DFT results

[r2SCAN+rVV10] Ni2In (Fd-3m): V/N = 13.4 A^3/atom [measured: Ni2In (P63/mmc): volume = 13.56 Å³/atom (diffraction)]
[DFT (LDA)] LaY2TiO (P4/mmm, No. 123): V/N = 21.3 A^3/atom
[DFT (PBEsol)] CuMoF6 (R-3, No. 148): V/N = 13.2 A^3/atom
[MS2] AlBAs2 (P-4m2, No. 115), under uniaxial strain of -1.6% in the [001] direction: V/N = 17.9 A^3/atom
[DFT (PBEsol)] AgAl5 (P-3m1): V/N = 16.2 A^3/atom
[HSE03+SOC] AgGeBi (P3m1, No. 156): V/N = 24.3 A^3/atom
[SG4] BaAsF (Cmcm, No. 63): V/N = 23.1 A^3/atom
[GFN1-xTB (tight binding)] NbWSSe3 (P3m1, No. 156), 8 GPa: V/N = 16.0 A^3/atom